Calculated properties

DFT-PBEsol run on monoclinic Ge₄S₂SeTe (Cm), at 1 GPa (remark: doubtful: the gap is so narrow that the bands may be crossed or inverted) finished: theoretical band gap = 0.12 eV
HSE12s+SOC run on orthorhombic copper germanium selenide (remark: doubtful) finished: theoretical band gap = 0.29 eV; vs experiment: band gap = 0.78 eV (direct)
rev-vdW-DF2 run on trigonal SiH (P3̄m1) finished: theoretical band gap = 1.97 eV
vdW-DF3-opt2 run on AgNiSb2 (P-3m1) finished: theoretical band gap = 0.00 eV
r²SCAN+D3(BJ) run on LiRuF6 (P312), +2% biaxial strain in the (11-20) plane finished: theoretical band gap = 1.86 eV
DFT (LDA) run on tetragonal B₂AsSb (P4̄m2), [100]–[001] shear strain: +3% finished: theoretical band gap = 0.75 eV
DFT-r2SCAN run on CrB-type yttrium monosilicide, biaxially strained by +3% in the (100) plane, cell otherwise fixed finished: theoretical band gap = 0.00 eV; vs experiment: unstrained YSi (Cmcm): band gap = 0 eV (metallic, no gap)
DFT-PBEsol run on MgInGaO4 (R3m) finished: theoretical band gap = 2.10 eV
DFT-PBEsol run on LiAgMgSiSe3Te (P1) finished: theoretical band gap = 1.25 eV
DFT-HSE06 run on hexagonal Ti₃FeIrGa₃ (P6̄) finished: theoretical band gap = 0.00 eV
HISS run on Pb5C3Ge2 (I-4m2) finished: theoretical band gap = 0.00 eV
LC-ωPBE run on monoclinic MgCd₃S₄ (C2/m) finished: theoretical band gap = 6.36 eV
SCAN+rVV10 run on tetragonal NaLi₂SeCl (I4mm) finished: theoretical band gap = 2.86 eV
SCAN run on trigonal Ga₄In₂PSb₅ (P3m1) finished: theoretical band gap = 0.00 eV
DD-r²SCANH run on orthorhombic GaNbO₄ (gallium niobate) (P2₁2₁2) finished: theoretical band gap = 4.16 eV
MN15 run on NaSr2O6I (R-3) finished: theoretical band gap = 6.64 eV
DFT-HSE06 run on rhombohedral MgZnSe₂ (R3m) finished: theoretical band gap = 2.74 eV
LC-ωPBE run on orthorhombic Al₅N₃O₃ (Pmm2) finished: theoretical band gap = 10.53 eV
DFT-HSE06 run on orthorhombic WVSiGe (Pmm2), constrained to the WTiSiGe lattice finished: theoretical band gap = 0.00 eV
DFT-PBEsol run on rhombohedral aluminum carbide, uniaxial strain ε = +3% along [112̄0] finished: theoretical band gap = 0.80 eV; vs experiment: unstrained Al4C3 (R-3m): band gap = 2.3 eV (single crystal, optical absorption)
DFT-r2SCAN run on hexagonal RhAl₃ (P6₃/mmc) finished: theoretical band gap = 0.00 eV
CAM-B3LYP run on trigonal Hf₄TiS₆Se₄ (P3m1), uniaxial strain ε = -0.5% along [11̄00] finished: theoretical band gap = 3.39 eV
DFT-r2SCAN run on tetragonal Pd₅In (P4/mmm), constrained to the Au₅In lattice finished: theoretical band gap = 0.00 eV
DFT-HSE06 run on monoclinic W₂SeS₂Te (Cm) finished: theoretical band gap = 0.85 eV
rVV10 run on Cu2ZnSnS4 (P-42m), -3.6% biaxial strain in the (001) plane finished: theoretical band gap = 0.00 eV
DFT-HSE06 run on Li2MgBr4 (Cmmm), +0.75% shear strain between [100] and [001] finished: theoretical band gap = 5.83 eV
DFT-HSE06 run on tetragonal SrCa₅Ge₂O₂ (I4/mmm) finished: theoretical band gap = 0.31 eV
DFT-HSE06 run on monoclinic GaAlB₂P₄ (Pm), biaxially strained by -2.4% in the (100) plane, cell otherwise fixed finished: theoretical band gap = 0.90 eV
DFT-r2SCAN run on trigonal LiIrSe₂ (P3̄m1) finished: theoretical band gap = 1.04 eV
DD-r²SCANH run on orthorhombic AgAlSeTe (I2₁2₁2₁) finished: theoretical band gap = 2.42 eV
HSE12s run on rhombohedral SrCO₃ (strontium carbonate) (R3m), +2% [11̄00] uniaxial strain, lateral dimensions fixed finished: theoretical band gap = 6.65 eV
HSE03+SOC run on HfIr2Ga (I4/mmm), -0.8% biaxial strain in the (001) plane finished: theoretical band gap = 0.00 eV